1. ZrTi₂VSi₄ [Pmm2]: PBE (remark: without LO-TO splitting) highest-frequency Γ mode without LO–TO splitting 409 cm-1
2. cementite (Fe₃C): PBEsol DOS within ~0.4 eV of EF 0.985 states/eV per atom, electron spin polarization in an energy window around EF -3.12 %, maximum local spin moment 1.824 μB
3. cubic BaZrO3 [Pm-3m], at 3 GPa: HSE06 calculated smallest direct gap 4.992 eV [experimental value: BaZrO3 (cubic perovskite, Pm-3m) at ambient pressure: smallest direct gap 4.86 eV (UV-visible transmittance)]
4. AgCuO [Cmme], +3.6% uniaxial strain along [001], other dimensions held: PBE lowest Γ-point phonon frequency excluding acoustic modes (imaginary reported as negative) 26.44 cm-1